With DFT-PBE, we obtain for rhombohedral MgPtO2 in R-3m, #166 a lowest zone-center optical phonon frequency (negative if imaginary) of 205.3 cm⁻¹. With DFT-PBEsol, we obtain for YLu3O6 in R3 a modulus of rigidity (Hill average) of 70.50 GPa, a Young's modulus (Voigt–Reuss–Hill average) of 184.1 GPa, a ΔE_mix vs. R-3c Y2O3 and R-3c Lu2O3 of 0.239 meV per atom, a Poisson's ratio (Hill) of 0.305, a longitudinal sound speed in the polycrystalline material of 5.393 km/s and an aggregate shear-wave velocity VS of 2.855 km/s. Calculations on orthorhombic AlCu(001) in Pmmn, #59 (d_slab = 20.7 Å) with DFT (r2SCAN) yield a calculated Eg of 0.00 eV. In experiments on bulk AlCu (C2/m), the band gap is 0 eV (metallic, no gap). With PBE+SOC, we obtain for cubic ordered CuBr0.25Cl0.75 in P-43m, #215 a longitudinal sound speed in the polycrystalline material of 3.762 km/s, an aggregate shear-wave velocity VS of 1.610 km/s and a Debye temperature ΘD from the average sound velocity of 197.0 K. With DFT-PBE, we obtain for a neutral missing Ge atom in tetragonal WGeSi in I4mm, #107 (27-atom supercell, elemental reference states) (remark: doubtful: it includes the strain energy of another functional's geometry) a defect formation enthalpy ΔHf of 1.60 eV. With DFT (r2SCAN), we obtain for cubic ordered Zr0.75Ti0.25N in Pm-3m, #221 a unit cell dimension a of 4.520 angstrom. Calculations on a neutral missing B atom (site 2 of 2) in orthorhombic ScTaB4 in Pmmm, #47 (24-atom supercell) with DFT-PBEsol yield a near-Fermi-level density of states (DOS, window half-width ≈ 0.4 eV) of 0.214 states/eV per atom. Calculations on trigonal ScInAl2O6(10-10) in P-3m1, #164 (d_slab = 11.2 Å) with DFT (LDA) (remark: doubtful: it includes the strain energy of another functional's geometry) yield a surface formation energy of 1.34 J/m^2. Calculations on tetragonal ordered Ge0.5Si0.5O2(100) in P-421m, #113 (d_slab = 8.7 Å) with DFT-PBE yield an average distance from each atom to its closest neighbor of 1.779 angstrom, a distance between the top and bottom atomic planes of the slab of 8.459 angstrom and a minimum nearest-neighbour distance of 1.712 angstrom. With rSCAN, we obtain for Li2HfO3 in C2/c a calculated Eg of 5.00 eV. With SCC-DFTB (tight binding), we obtain for 4H-Ag(0001) in P63/mmc, #194 (d_slab = 11.7 Å) a near-Fermi-level density of states (DOS, window half-width ≈ 0.2 eV) of 0.359 states/eV per atom. Calculations on orthorhombic Ta3CN2 in Amm2, #38 with RPBE yield a near-Fermi-level density of states (DOS, window half-width ≈ 0.2 eV) of 0.219 states/eV per atom. With DFT-PBEsol, we obtain for a film with its surfaces parallel to the (0001) planes of Cu (with a thickness of about 14 Å) a vacuum work function of 4.97 eV. Calculations on YGa2 in P6/mmm with LDA (VWN) yield a near-Fermi-level density of states (DOS, window half-width ≈ 0.4 eV) of 0.441 states/eV per atom. With DFT-PBE, we obtain for rhombohedral PbSnSSe(11-20) in R3m, #160 (d_slab = 8.4 Å) (remark: doubtful: it includes the strain energy of another functional's geometry) a surface formation energy of 0.18 J/m^2. With hybrid DFT (HSE06), we obtain for monoclinic Ru2GaP(100) in P21, #4 (d_slab = 4.8 Å) (remark: doubtful: the step to a band edge, which was taken from another method's bands, may not hold here) an ionization potential (IP) of 4.69 eV. With r2SCAN+rVV10, we obtain for a neutral Ge-on-Si antisite in HfGeSi4N8 in I-4 (28-atom cell, from the pure elements) (remark: doubtful: it includes the strain energy of another functional's geometry) a defect formation enthalpy ΔHf of 2.55 eV. Calculations on As substituting for Ge in antifluorite Mg2Ge in Fm-3m (1 in 8) with DFT-PBEsol yield a unit cell dimension a of 6.362 angstrom, a mean dopant–neighbour distance over the 8 closest atoms of 2.822 angstrom and a relative change in volume per atom of 0.042 %. With hybrid DFT (HSE06), we obtain for a sheet of BiSb3Te6 in Pm (2 layers) an electron affinity of 4.22 eV. With DFT-PBE, we obtain for Sn at the P position in ferroelectric CsH2PO4 (doped with 25% tin) a net μ_spin per cell of 1 μ_B and a maximum site-projected spin moment of 0.167 μ_B. With PBE+D3(BJ), we obtain for Mg at the In position (next to 3 As and 1 P) in trigonal In2GaPAs2 in P3m1, #156 (on 1 of 8 sublattice sites) a calculated gap between the highest occupied and lowest unoccupied levels of 0.000 eV. Calculations on Nb substituting for Ir in IrS2 in Pa-3 (1 in 8) with MACE-MPA-0 (machine-learned potential) yield a substitution energy of -0.67 eV. With DFT-PBE, we obtain for hexagonal TaSi2 a near-Fermi-level density of states (DOS, window half-width ≈ 0.4 eV) of 0.302 states/eV per atom. With DFT (r2SCAN), we obtain for monoclinic Ta2Nb3WC6(100) in C2/m, #12 (d_slab = 9.4 Å) (remark: doubtful: it includes the strain energy of another functional's geometry) a surface formation energy of 3.03 J/m^2. With SevenNet-0+D3(BJ) (machine-learned potential), we obtain for α-cristobalite SiO2 a volume of 13.9 Å³ per atom. As measured, SiO2 (P41212) has a volume of 14.35 Å³/atom (diffraction). With MACE-MPA-0 (machine-learned potential), we obtain for trigonal CrMoCN in P3m1, #156 (remark: without LO-TO splitting) a highest-frequency Γ mode without LO–TO splitting of 605 cm⁻¹. With vdW-DF-C09, we obtain for Bi at the Sn position in trigonal SnPtSe4 in P-3m1, #164 (on 1 of 4 sublattice sites) (remark: doubtful: it includes the strain energy of another functional's geometry) a substitution energy of 0.70 eV. With DFT-PBEsol, we obtain for trigonal ordered In0.5Ga0.5P(11-20) in P3m1, #156 (d_slab = 4.0 Å) an electron affinity of 3.71 eV. Calculations on ZnCdHg2S4 in P-42m with MACE-MPA-0 (machine-learned potential) yield an incompressibility of 53 GPa. With SevenNet-0 (machine-learned potential), we obtain for a neutral missing Co atom in tetragonal CoNiSi4 in P4/mmm, #123 (referenced to the elemental phases, 24 atoms per supercell, biaxial ε∥ = -1% in (001)) a defect formation enthalpy ΔHf of 2.31 eV. Calculations on tetragonal LaCuOSe in P4/nmm, #129 with DFT-PBEsol yield a unit cell dimension a of 4.017 angstrom, a length of lattice vector c of 8.642 angstrom, a ρ_calc of 7.084 g/cm³, an average distance from each atom to its closest neighbor of 2.420 angstrom and a minimum nearest-neighbour distance of 2.356 angstrom. Measurements on LaCuOSe (P4/nmm) find a = 4.067, c = 8.797 Å (powder, X-ray diffraction). With DFT-PBE, we obtain for Sr at the Rb position in rhombohedral RbO3Cl in R3m, #160 (doped with 25% strontium) a unit cell dimension a of 5.779 angstrom and a mean dopant–neighbour distance over the 9 closest atoms of 2.910 angstrom.